Experimentally, SmScO3 (Pnma) has an optical gap of 5.55 eV (from extrapolating the direct absorption edge, at an unstated temperature, by spectroscopic ellipsometry, on a film). According to G₀W₀@PBE, samarium scandate in Pnma (r2SCAN-optimized structure) (remark: 4f levels left out) has a calculated minimum direct band gap of 6.83 eV.
According to HSEsol, Pb2MnO4 in P-421c has a calculated minimum direct band gap of 2.59 eV.
According to evGW0, Y2Mo4O15 in P21/c (on the r2SCAN structure) has a calculated minimum direct band gap of 6.18 eV.
At the r²SCAN0 level, stannite copper cobalt tin sulfide (r2SCAN-optimized structure) shows a calculated minimum direct band gap of 2.42 eV.
In experiments on Tl2Hg3Se4 (C2/c), the optical gap is 1.57 eV (at an unstated temperature). According to HISS, Tl₂Hg₃Se₄ in C2/c (r2SCAN+rVV10 optimized structure) has a calculated minimum direct band gap of 2.25 eV.
Measurements on CsCdInTe3 (C2/c) find a band gap of 1.78 eV (direct). According to r²SCANh, CsCdInTe₃ in C2/c (r2SCAN+rVV10 optimized structure) has a calculated minimum direct band gap of 2.25 eV.
Measurements on Li2ZrO3 (C2/c) find a smallest direct gap of 5.5 eV (powder, UV-vis diffuse reflectance). According to PBE+D3, m-lithium zirconate has a calculated minimum direct band gap of 3.93 eV.
As measured, InAs (F-43m) has a band gap of 0.36 eV (cubic, 300 K). According to QSGW with the vertex, indium arsenide (r2SCAN+rVV10 optimized structure) has a calculated minimum direct band gap of 0.45 eV.
At the B3LYP level, CsLu₇S₁₁ in Cmce (r2SCAN+rVV10 optimized structure) shows a calculated minimum direct band gap of 3.29 eV.
At the B3LYP level, bismuth oxyiodate in Pca2₁ shows a calculated minimum direct band gap of 4.44 eV.
At the HSE06 level, cobalt gallate in Imma shows a calculated minimum direct band gap of 2.62 eV.
Measurements on AgCl (Fm-3m) find a smallest direct gap of 5.1 eV (roughly, at an unstated temperature, from the absorption edge). According to HSE06 with spin-orbit coupling, rock-salt silver chloride in Fm3̄m (r2SCAN-optimized structure) has a calculated minimum direct band gap of 4.51 eV.
Experimentally, Li2CdGeS4 (Pmn21) has a band gap of 3.1 eV (powder, diffuse reflectance). According to QSGW with the vertex, wurtz-stannite Li₂CdGeS₄ (r2SCAN-optimized structure) has a calculated minimum direct band gap of 4.28 eV.
At the PBE0 level, ferrosilite (ferrous metasilicate) in Pbca shows a calculated minimum direct band gap of 4.05 eV.
Experimentally, VOCl (Pmmn) has an optical gap of 2.1 eV (roughly, at an unstated temperature, by optical absorption, on thin flakes). According to HSEsol, vanadium(III) oxychloride in Pmmn has a calculated minimum direct band gap of 2.93 eV.
In the lab, UO2 (Fm-3m) shows a band gap of 2.1 eV (fluorite (cubic), single crystal, spectroscopic ellipsometry). According to HSE06, fluorite uranium dioxide (geometry optimized at the r²SCAN+U level) has a calculated minimum direct band gap of 2.47 eV.
According to r²SCAN+rVV10, K2Ca(CO3)2 in R-3m has a calculated minimum direct band gap of 5.13 eV.
At the HSE06+D3 level, monoclinic chromium(II) sulfide (remark: D3 may have made this false) shows a calculated minimum direct band gap of 1.79 eV.
At the PBE0 level, strontium lithium nitridoaluminate in P1̄ shows a calculated minimum direct band gap of 5.13 eV.
At the r²SCAN0 level, mercurous sulfate in P2/c shows a calculated minimum direct band gap of 5.08 eV.
At the revPBE level, berthierite (FeSb₂S₄) (remark: it relaxed far from the starting structure) shows a calculated minimum direct band gap of 0.25 eV.
As measured, Pb4Ga4GeS12 (P-421c) has a band gap of 2.35 eV (optical spectrum). At the B3LYP level, Pb₄Ga₄GeS₁₂ in P4̄2₁c shows a calculated minimum direct band gap of 3.84 eV.
At the HSE06 level, monazite-type strontium selenate (r2SCAN-optimized structure) shows a calculated minimum direct band gap of 5.99 eV.
According to rev-vdW-DF2, Ba₃Er₂P₄S₁₆ in Pbcn (remark: 4f levels left out) has a calculated minimum direct band gap of 2.25 eV.
According to DD-RSH-CAM with spin-orbit coupling, tetragonal strontium molybdate (r2SCAN-optimized structure) has a calculated minimum direct band gap of 7.01 eV.
When Hg3Se2Br2 (C2/m) is measured, the band gap is 2.22 eV (direct). At the r²SCANh level, Hg₃Se₂Br₂ in C2/m shows a calculated minimum direct band gap of 2.56 eV.
At the revTPSS level, OsAl₂ in I4/mmm shows a calculated minimum direct band gap of 1.30 eV.
According to HSE06, Li₂WO₃(TeO₃) in P2₁/c (r2SCAN-optimized structure) has a calculated minimum direct band gap of 4.92 eV.
At the HSEsol level, ErPdBi in F4̄3m (remark: 4f levels left out) shows a calculated minimum direct band gap of 0.26 eV.
According to revPBE, sodium sulfite in P3̄ has a calculated minimum direct band gap of 5.09 eV.
Experiment gives CsI (Pm-3m) a band gap of 6.4 eV (host lattice of activated phosphor). At the QSGW with the vertex level, CsCl-type cesium iodide in Pm3̄m (r2SCAN+rVV10 optimized structure) shows a calculated minimum direct band gap of 6.46 eV.
At the HSE06+D3 level, jadarite NaLiHSiB₃O₈ shows a calculated minimum direct band gap of 7.31 eV.